Calculated properties

Calculations on B2 MnPd (biaxial ε∥ = -1.2%, (001) plane) with HSE (remark: not the ground state) yield a net magnetic moment of 2.41 μB/atom. With r²SCAN, we obtain for CoMo3 (Pm-3n, #223) (cell parameters taken from Mo3Al) a net magnetic moment of 0.59 μB/atom. With r²SCAN, we obtain for Co4Ni2Pt3 (C2/m, #12) a net magnetic moment of 1.10 μB/atom. Calculations on cubic perovskite SrFeO3 (Pm-3m) (+4.5% uniaxial strain along [001]) with TM yield a net magnetic moment of 0.70 μB/atom. In the lab, unstrained SrFeO3 (Pm-3m) shows a saturation moment per atom of 0.7 μB (in a saturating field, 4 K, pulsed-field magnetization along [111]). Calculations on CrSn4 (Im-3m, #229) with GAM yield a net magnetic moment of 0.66 μB/atom. Calculations on FeLaMnSi2 (I-4m2, #119) with MS1 yield a net magnetic moment of 1.12 μB/atom. Calculations on Bi2CoO6 (P-31m, #162) with GGA-PBEsol (remark: doubtful: two programs disagree under PBEsol) yield a net magnetic moment of 0.31 μB/atom. With HSE, we obtain for Pd2FeAu (P4/mmm) (remark: doubtful: it relaxed to a cell whose proportions differ from the given one's by over 8%) a net magnetic moment of 1.02 μB/atom. With r²SCAN, we obtain for Ga4Mn (Im-3m, #229) (external pressure of 4 GPa) a net magnetic moment of 0.00 μB/atom. With AM05, we obtain for F6MnTl (R-3, #148) a net magnetic moment of 0.50 μB/atom. With r²SCAN+rVV10, we obtain for NiPt2Fe (P4/mmm) a net magnetic moment of 1.28 μB/atom. Calculations on InMn (P6/mmm, #191) (uniaxial strain ∥ [11-20]: +2%) with LDA yield a net magnetic moment of 1.46 μB/atom. Calculations on rhombohedral bismuth iron oxide (biaxial ε∥ = -3%, (0001) plane) with GGA-PBEsol yield a net magnetic moment of 0.00 μB/atom. When BiFeO3 (perovskite) is measured, the saturation moment per atom is 0.01 μB (in a saturating field, 5 K, weak ferromagnetism of canted antiferromagnet, epitaxial film, SQUID magnetometry). With v2-sregTM, we obtain for Co3N (tricobalt nitride) (P-6m2, #187) a net magnetic moment of 0.92 μB/atom. With r²SCAN, we obtain for GaInMn2 (P4/mmm, #123) a net magnetic moment of 1.79 μB/atom. Calculations on FeTaSe3 (P21/m) with rVV10 (remark: not the ground state) yield a net magnetic moment of 0.30 μB/atom.